{"compound": "Zn2AlNSe2", "space_group": "Cmc2_1, no. 36", "method": "WC", "hole eff. mass (directional harmonic avg.) [m_e]": 0.396}
{"compound": "Ba3CdO4", "space_group": "Cmmm, no. 65", "system": "lattice parameters set to Ba3SrO4 values", "method": "DFT-r2SCAN", "remark": "doubtful", "hole eff. mass (directional harmonic avg.) [m_e]": 1.016}
{"compound": "BaLiSeF", "space_group": "P4/nmm, no. 129", "method": "DFT-PBEsol", "hole eff. mass (directional harmonic avg.) [m_e]": 0.823, "G_H [GPa]": 26.47, "Young's modulus (Voigt–Reuss–Hill average) [GPa]": 66.32, "C11 [GPa]": 91.13, "C12 [GPa]": 19.81}
{"compound": "In2Ga4Te3S3", "space_group": "Cm", "method": "r²SCAN+D3(BJ)", "hole eff. mass (directional harmonic avg.) [m_e]": 0.673}
{"compound": "SrPtTeO6", "space_group": "P312, no. 149", "method": "N12", "hole eff. mass (directional harmonic avg.) [m_e]": 3.182, "G_H [GPa]": 49.41, "Young's modulus (Voigt–Reuss–Hill average) [GPa]": 128.2, "C11 [GPa]": 226.2, "C12 [GPa]": 110.9}
{"compound": "FrCsAu6Se4", "space_group": "C2/m, no. 12", "system": "+2.4% biaxial (010) strain at constant perpendicular cell length", "method": "DFT-PBEsol", "hole eff. mass (directional harmonic avg.) [m_e]": 0.464, "total energy per atom referenced to zero strain [meV per atom]": 2.673, "⟨σ_∥⟩ (tension positive) [GPa]": 0.567}
{"compound": "cubic CsPbBr3", "method": "WC", "hole eff. mass (directional harmonic avg.) [m_e]": 0.134, "measured": "CsPbBr3 (Pnma): hole mass = 0.26 m_e (angle-resolved photoelectron spectroscopy)"}
{"compound": "CH6N4O4", "space_group": "P21/c", "system": "at 2 GPa", "method": "rVV10", "remark": "doubtful", "hole eff. mass (directional harmonic avg.) [m_e]": 2.223}
{"compound": "ZrTi2Pt3Si3", "space_group": "P3m1, no. 156", "system": "+2% biaxial (0001) strain at constant perpendicular cell length", "method": "DFT-r2SCAN", "hole eff. mass (directional harmonic avg.) [m_e]": 0.612, "total energy per atom referenced to zero strain [meV per atom]": 16.67, "⟨σ_∥⟩ (tension positive) [GPa]": 7.418}
{"compound": "C16H12Te2", "space_group": "P2_1, no. 4", "method": "r²SCAN+D3(BJ)", "remark": "doubtful", "hole eff. mass (directional harmonic avg.) [m_e]": 2.747}
{"compound": "HgCoC4N4Se4", "space_group": "I-4", "system": "+0.8% biaxial strain in the (001) plane", "method": "DFT-r2SCAN", "remark": "doubtful: it relaxed to a cell whose proportions differ from the given one's by over 8%", "hole eff. mass (directional harmonic avg.) [m_e]": 2.707, "maximum atom-resolved spin moment [μB]": 2.482, "total energy per atom referenced to zero strain [meV per atom]": 0.155, "⟨σ_∥⟩ (tension positive) [GPa]": 0.141}
{"compound": "PbAl2ZrO6", "space_group": "P4/mmm, no. 123", "method": "AM05", "remark": "doubtful", "hole eff. mass (directional harmonic avg.) [m_e]": 0.462}
{"compound": "RbZnInCl6", "space_group": "P312", "method": "DFT-PBEsol", "remark": "doubtful", "hole eff. mass (directional harmonic avg.) [m_e]": 2.737}
{"compound": "PS3F", "space_group": "Pc", "method": "HLE17", "hole eff. mass (directional harmonic avg.) [m_e]": 1.827}
{"compound": "NaCu2VS4", "space_group": "P-42m", "method": "DFT-r2SCAN", "remark": "doubtful", "hole eff. mass (directional harmonic avg.) [m_e]": 0.828}
{"compound": "Rb2SCl4", "space_group": "I4/mmm", "method": "DFT-PBEsol", "remark": "doubtful: two programs disagree under PBEsol", "hole eff. mass (directional harmonic avg.) [m_e]": 7.181}